DFT results

- Ti4CuAl5 (P3m1, no. 156): HSE electronic DOS in a window of about ±0.4 eV centered on the Fermi energy 0.478 states/eV per atom
- LaRhPF (P4/nmm), (100) surface, 5.8 Å film: r²SCAN work function φ 3.50 eV
- W2Rh3Zn (P4/mmm, no. 123), (110) face, 7.8 Å film: HSEsol calculated bandgap 0.00 eV
- CaLaPd2As2 (P-3m1, no. 164): PET-OMat-S (machine-learned potential) c44 26.60 GPa, polycrystalline Poisson's ratio ν (Hill average) 0.340, longitudinal sound velocity v_l (polycrystalline) 4.063 km/s, transverse acoustic velocity v_T in polycrystalline form 2.001 km/s, Debye temperature from elastic wave velocities 237.7 K
- In3Al3P5Sb (P3m1), Ge substituting for Al (site 2 of 3), 1 in 12: HSE electronic DOS in a window of about ±0.4 eV centered on the Fermi energy 0.067 states/eV per atom
- TiMnRhGe, (110) film, about 13 Å thick, with Pb for the outermost Ge: HSEsol calculated bandgap 0.00 eV
- Mg3Nb6O11 (P-3m1, no. 164), substitutional Ca impurity at the Mg site (4-fold site), 1 in 6: r²SCAN+SOC (remark: doubtful: it includes the strain energy of another functional's geometry) substitutional energy -0.35 eV
- CaNi2In2 (I4/mmm, no. 139), (100) face, 6.5 Å film: GGA-PBEsol surface energy 1.02 J/m²
- SbP5 (Cm, no. 8), substitutional Te impurity at the P site (site 2 of 5), 1 in 30: HSE06+D3(BJ) (remark: doubtful: it includes the strain energy of another functional's geometry) substitutional energy 0.92 eV
- MgAlNO (Pca21, no. 29), substitutional Cu impurity at the Mg site, 1 in 8: LDA (remark: doubtful) calculated largest gap near E_F 2.613 eV
- PbMn2I6 (C2/m, no. 12), sheet, 2 layers: r²SCAN+rVV10 cleaving energy 0.20 J/m²
- Hg4SSe2Te (Pmm2), As substituting for Se, 1 in 8: GGA-PBEsol substitutional energy 0.99 eV
- Pu4Se3S (Pm-3m): GGA-PBEsol electronic DOS in a window of about ±0.4 eV centered on the Fermi energy 2.966 states/eV per atom, electron spin polarization in an energy window around E_F 89.99 %, VRH shear modulus G 42.33 GPa, E_VRH 107.7 GPa, maximum phonon frequency at Γ (simulation cell) 213.5 cm^-1, maximum site-projected spin moment 5.004 μ_B
- Sc3GeTe2 (Fddd, no. 70), (001) face, 6.0 Å film: HISS electronic DOS in a window of about ±0.2 eV centered on the Fermi energy 0.379 states/eV per atom
- NbRhCu4 (F-43m, no. 216), neutral Cu monovacancy, 24-atom cell: r²SCAN electronic DOS in a window of about ±0.4 eV centered on the Fermi energy 0.415 states/eV per atom
- Zr3PdZn8 (Cm, no. 8): LDA electronic DOS in a window of about ±0.4 eV centered on the Fermi energy 0.617 states/eV per atom
- In2SnGeGa2Te6 (Amm2, no. 38): r²SCAN+SOC calculated bandgap 0.00 eV
- HgZn2S2Te (Imm2, no. 44): PET-MAD-S 1.6 (machine-learned potential) ΔH_f -0.62 eV/atom
- Pt3Sn2 (Cmcm), In substituting for Sn (7-fold site), 1 in 12: r²SCAN electronic DOS in a window of about ±0.4 eV centered on the Fermi energy 0.376 states/eV per atom
- Y3Sc2AlN6 (C2/m, no. 12), neutral Y monovacancy (site 1 of 2), 36-atom cell: r²SCAN (remark: doubtful: the moment doesn't fit the electron count, so bands are partly filled on this k-mesh) total magnetic moment per cell 1.593 μ_B, maximum site-projected spin moment 0.318 μ_B
- Rh3Sn (I4/mmm, no. 139), substitutional Bi impurity at the Sn site, 1 in 8: r²SCAN-L (remark: doubtful: it includes the strain energy of another functional's geometry) substitutional energy 1.27 eV
- Sc3Pt4In (R-3m, no. 166), (10-10) face, 5.3 Å film: PET-OMat-S (machine-learned potential) surface energy 1.14 J/m²
- B2 CoAl (Pm-3m): GGA-PBEsol electronic DOS in a window of about ±0.4 eV centered on the Fermi energy 0.474 states/eV per atom
- TbC3O6H3 (R3m, no. 160): OFR2 electronic DOS in a window of about ±0.4 eV centered on the Fermi energy 0.236 states/eV per atom, electron spin polarization in an energy window around E_F -100 %, maximum site-projected spin moment 5.762 μ_B; vs experiment: ordered moment = 8.86 μB (for Tb, 1.5 K, neutron powder diffraction in a 3 T field)
- Na4Y2ScInSe8 (C2/m, no. 12): HSE calculated bandgap 1.38 eV
- TaNbMoP3 (Amm2, no. 38): GGA-PBEsol (remark: without LO-TO splitting) highest optical phonon frequency at Γ 417 cm^-1
- CuAl2-type AgIn2: LDA electronic DOS in a window of about ±0.4 eV centered on the Fermi energy 0.404 states/eV per atom
- BaAg2Al (P63/mmc): r²SCAN volume per atom 26.9 Å³ per atom
- ZrNbSn (I4/mmm, no. 139), (100) face, 8.0 Å film: HSE electronic DOS in a window of about ±0.2 eV centered on the Fermi energy 0.899 states/eV per atom
- Mn3Co3Si2 (R3m), (11-20) surface, 7.9 Å film: HSE03 calculated bandgap 0.00 eV
- Ba2GaSn6 (Fm-3m), Si substituting for Ga, 1 in 4: optB88-vdW electronic DOS in a window of about ±0.4 eV centered on the Fermi energy 0.514 states/eV per atom
- Ca2CdPAs (Cmc21): r²SCAN Debye temperature from elastic wave velocities 323.7 K